DFT results

## antiperovskite Sc3InN in Pm-3m
r2SCAN results
shear modulus of elasticity: 89 GPa
Young's modulus E: 212 GPa

## Ba7CuIr8F48 in P1
r2SCAN results
formation energy: -2.6 eV/atom

## CaSe in P63/mmc, #194
r2SCAN results
mass per unit volume: 3.75 g/cm3
ΔE vs. competing phases: 77 meV atom⁻¹
atomisation energy per atom: 4.55 eV/atom
observed: CaSe (Fm-3m): density = 3.8 g/cm³, cohesive energy = 191 kcal/mol (298 K)

## Ga2RhV in P4/nmm, #129, (001) face
the study of adsorption in HSE06 (starting from r²SCAN's structures) results
H adsorption energy (HSE06): -0.38 eV

## AlNb3Zr2GeSi2 in P41, #76
r2SCAN results
mass per unit volume: 6.59 g/cm3
ΔE vs. competing phases: 9 meV atom⁻¹
atomisation energy per atom: 6.06 eV/atom
total DOS at the Fermi energy: 0.20 per eV per atom

## K3Sc4Te8 in R-3m
r²SCAN+rVV10 results
average volume per atom: 33 A^3/atom

## MoB4 in R-3m, #166
r²SCAN+rVV10 results
average volume per atom: 8 A^3/atom

## Ba3Si4Se in I4/mcm
r2SCAN results
mass per unit volume: 4.08 g/cm3
ΔE vs. competing phases: -13 meV atom⁻¹
atomisation energy per atom: 4.37 eV/atom

## Mg3TlTe24O52 in R3, #146, NM calculation
r2SCAN results
average volume per atom: 15 A^3/atom

## LT-Mo2ZrO8
HSE06 results
electron complexity factor (HSE06): 1
HSE06 conduction-band effective mass in the light-mass direction: 0.67 m0
HSE06 electron effective mass along the heaviest direction: 1.67 m0
smallest HSE06 direct gap between the first and second conduction bands near the band edge: 0.15 eV
assured electron Fermi-surface complexity factor N_v*K* at the HSE06 level: 1
assured electron density-of-states effective mass (HSE06): 0.99 m0

## Mo4TaAl3O20 in P-1, #2
r²SCAN+U results
B_0: 45 GPa

## GaRu2Sc in P4/mmm, #123, (211) face
r2SCAN results
surface energy: 2.0 J m⁻²

## Pa3LiO8 in Pm-3m, #221
r2SCAN results
ion-clamped dielectric constant (r²SCAN): 5.37

## Zn2TiON2 in P63mc, (10-10) surface
r2SCAN results
remark: on (10−10), C next to Ti, H to N and Ti
dissociative adsorption barrier of gas-phase CH4 (r2SCAN): 0.16 eV
E_a(CH4* dissociation, r2SCAN): 0.66 eV
r2SCAN transition-state energy for CH4 dissociation: 0.16 eV

## SnGdBa35Ge15O4 in Pm, #6
r2SCAN results
mass per unit volume: 5.11 g/cm3
ΔE vs. competing phases: 56 meV atom⁻¹
atomisation energy per atom: 3.57 eV/atom
total DOS at the Fermi energy: 0.04 per eV per atom

## MoIn31O32 in P4mm, #99
r²SCANh results
average volume per atom: 18 A^3/atom

## Ba2GaNbO6 in P63/mmc, K on Ba's site
r²SCAN, against HSE06's band edges results
ionization energy of the deepest defect level, measured from the nearer band edge: 0.80 eV
dopant acceptor ionisation energy from the valence-band edge: 0.80 eV

## Zn2MgLi4S5 in P-4m2, #115
r2SCAN results
formation energy: -1.3 eV/atom

## Na3SbO4 in P2/c, #13
PBEsol results
mass per unit volume: 4.30 g/cm3
ΔE vs. competing phases: -87 meV atom⁻¹

## TiAl2Ge in I-4m2
r2SCAN results
degree of elongation of the equilibrium particle shape: 1.09
flatness of the Wulff construction: 1
weighted surface energy γ̄ (Wulff shape): 1.27 J m⁻²
E_form (5 nm NP): -0.207 eV/atom
ECS sphericity: 0.92

## Al4Cu4Si7Se18 in C2, #5
the study of doping limits (r²SCAN+rVV10, against HSE06's band edges) results
p-type doping limit above the VBM: 0.56 eV
n-type doping limit below the conduction band minimum: 0.66 eV
lesser of the p-type doping limit above E_V and the n-type doping limit below E_C: 0.56 eV

## Re2C in P63/mmc, (0001) surface
r2SCAN results
surface energy: 3.7 J m⁻²

## TiTl4S4 in P21/c, #14
r²SCAN+rVV10 results
calculated band gap: 2.5 eV

## Nb9Li7O18 in P-62m, #189
r2SCAN results
magnetic moment per atom: 0.0 μB per atom

## B-Gd2O3
r2SCAN results
B_0: 146 GPa
observed: bulk modulus = 147 GPa (powder, pressure-volume equation of state)

## ZnTi2N3 in R3m, neutral Zn vacancy
r2SCAN results
total magnetic moment change ΔM upon vacancy formation: 0.00 Bohr magnetons

## Al2Pd2NiSi in P212121, #19
r2SCAN results
B_0: 175 GPa

## ordered In0.5Ga0.5N in P-4m2, #115
r2SCAN results
B_0: 164 GPa

## ordered CuSiAsSe0.25S0.75 in R3m, #160, (11-20) face
r2SCAN results
surface energy: 0.7 J m⁻²

## BaCa8Y4Hf16Cu6Te12Se in P4/mmm
r2SCAN results
surface energy for the energetically favored orientation and termination: 0.54 J m⁻²
work function of the most stable termination of the lowest-energy surface: 1.24 eV

## D022 Al3Ta in I4/mmm, #139
r²SCAN+rVV10 results
mass per unit volume: 6.98 g/cm3
ΔE vs. competing phases: -119 meV atom⁻¹
atomisation energy per atom: 5.25 eV/atom
total DOS at the Fermi energy: 0.16 per eV per atom
observed: density = 7.02 g/cm³ (given as specific gravity), cohesive energy = 4.79 eV per atom (DO22, derived from heat of formation)

## Ca2GeS3 in P-3m1
r²SCAN+rVV10 results
formation energy: -1.7 eV/atom